Computed values

LDA (VWN) run on Nb8Tl in Fmmm finished: density of states within about 0.2 eV of the Fermi energy = 0.982 states/eV per atom
DFT (LDA) run on SnO in Pmn2_1, no. 31, (001)-plane biaxial strain: -1% (remark: doubtful: it relaxed to a cell whose proportions differ from the given one's by over 8%) finished: lowest zone-center optical phonon frequency (negative if imaginary) = 99.97 cm-1
DFT (LDA) run on ordered Cs2S0.5Se0.5 in R-3m, no. 166 (remark: doubtful: it includes the strain energy of another functional's geometry) finished: formation energy = -1.13 eV per atom
DFT-r2SCAN run on SrBaSe2O6 in R-3, no. 148, +1.5% axial strain in the [1-100] direction finished: lowest zone-center optical phonon frequency (negative if imaginary) = 73.94 cm-1, ⟨ε∞⟩ = 3.022, directionally averaged long-wavelength refractive index = 1.738
DFT-r2SCAN run on Co2NbZr2 in Immm, no. 71, (001)-plane biaxial strain: +1.2% finished: lattice parameter along the a axis = 3.851 Å, b-axis lattice constant = 5.407 Å, cell length c = 8.187 Å, volumetric mass density = 7.661 g cm⁻³, nearest-neighbor distance averaged over all atoms = 2.574 Å, minimum first-shell distance around Co = 2.408 Å
DFT-PBEsol run on gamma'-MoC, 8 GPa finished: average volume per atom = 10.0 Å3/atom
rSCAN run on CuMo in Pmmn, no. 59 (remark: doubtful: it includes the strain energy of another functional's geometry) finished: formation energy = 0.24 eV per atom
DFT-HSE06 run on HfIn3 in Fmmm finished: theoretical bandgap = 0.00 eV
rev-vdW-DF2 run on Ti4SiC2As in P-6m2, no. 187 finished: theoretical bandgap = 0.00 eV
DFT-PBEsol run on Zn2STe in R3m, +2% biaxial strain in the (10-10) plane finished: energy difference ΔE with respect to the unstrained lattice = 5.391 meV atom⁻¹, half-trace of the in-plane stress tensor (compression negative) = 2.127 GPa
Tersoff (force field) run on ordered Ge0.125Si0.875 in Cm, no. 8, (001)-plane biaxial strain: -0.8% finished: lowest zone-center optical phonon frequency (negative if imaginary) = 141.7 cm-1
DFT-HSE06 run on Zn3Be3Te4Se2 in P1, no. 1 finished: compression modulus = 58 GPa
SevenNet-0 (machine-learned potential) run on NiCoTiHf in Amm2, no. 38 (remark: without LO-TO splitting) finished: highest Γ-point phonon frequency = 235 cm-1
PET-OMat-S (machine-learned potential) run on ordered W0.5Mo0.5N in Amm2, no. 38 finished: modulus of rigidity (Hill average) = 133.8 GPa, E_VRH = 357.0 GPa, isotropic Poisson ratio (VRH) = 0.334, longitudinal acoustic velocity (polycrystalline average) = 6.565 km s⁻¹, transverse sound velocity vt of the polycrystalline aggregate = 3.279 km s⁻¹, elastic-constant Debye temperature TD = 503.9 K
DFT-r2SCAN run on TlCdCsF4 in I4mm, no. 107 finished: average volume per atom = 20.2 Å3/atom
HISS run on BiTlS2 in R3m, no. 160 finished: theoretical lowest direct bandgap = 1.393 eV; vs experiment: BiTlS2 (R-3m): band gap = 0.4 eV
DFT-r2SCAN run on Al2Ga3P2Sb3 in R3m, no. 160, (0001)-plane biaxial strain: -0.5% finished: energy difference ΔE with respect to the unstrained lattice = 0.599 meV atom⁻¹, half-trace of the in-plane stress tensor (compression negative) = -0.766 GPa
Stillinger-Weber (force field) run on HgTe in P42/mnm, +1.5% biaxial strain in the (001) plane (remark: without LO-TO splitting) finished: highest Γ-point phonon frequency = 199 cm-1; vs experiment: HgTe (zinc blende, F-43m): highest zone-centre phonon = 116 cm⁻¹ (film, 1.5 K, resonant Raman scattering)
HSE06+BSE run on InLi5O4 in C2/m, no. 12 finished: binding energy Eb of the lowest-energy direct exciton = 1.012 eV, EX (lowest bright state) = 3.079 eV, 589 nm refractive index with excitonic contributions included = 1.992
AM05 run on Y5ScSe3S3 in Cm finished: theoretical bandgap = 0.00 eV
DFT-PBEsol run on Ag3PdTi4 in P4/mmm, no. 123 finished: density of states within about 0.2 eV of the Fermi energy = 1.191 states/eV per atom, modulus of rigidity (Hill average) = 44.12 GPa, E_VRH = 119.6 GPa, C11 = 187.8 GPa, C12 = 103.9 GPa, C13 = 117.2 GPa
DFT-PBEsol run on RhAu2Zn3 in P4/mmm finished: formation energy = -0.30 eV per atom
DFT (LDA) run on Au3NbTa in Cmcm, no. 63 finished: density of states within about 0.2 eV of the Fermi energy = 0.678 states/eV per atom
DFT-r2SCAN run on Sn2CdPbSb4 in I-4, no. 82, (001)-plane biaxial strain: +1.6% (remark: without LO-TO splitting) finished: highest Γ-point phonon frequency = 169 cm-1
N12 run on BaSb2O6 in Pbam, no. 55 finished: compression modulus = 135 GPa
DFT-r2SCAN run on Sr2AlO3H in I4mm finished: theoretical bandgap = 4.29 eV
DFT-HSE06 run on Cu3VO3Te in R3m finished: theoretical lowest direct bandgap = 2.941 eV
DFT-r2SCAN run on Ni2CuW in I-4m2, no. 119 finished: average volume per atom = 11.9 Å3/atom
DFT-r2SCAN run on PtS in P42/mmc, +2.25% shear strain between [110] and [001] (remark: without LO-TO splitting) finished: highest Γ-point phonon frequency = 472 cm-1
DFT-r2SCAN run on Ti2TaW5 in C2/m, +4.5% biaxial strain in the (001) plane, other dimensions held (remark: without LO-TO splitting) finished: highest Γ-point phonon frequency = 265 cm-1
DFT-HSE06 run on Rb2I2BrCl in Cm, no. 8, (1+1) SL finished: theoretical bandgap = 2.93 eV
PBEsol+SOC run on WMo3Ru4 in P-6m2 finished: density of states within about 0.2 eV of the Fermi energy = 0.865 states/eV per atom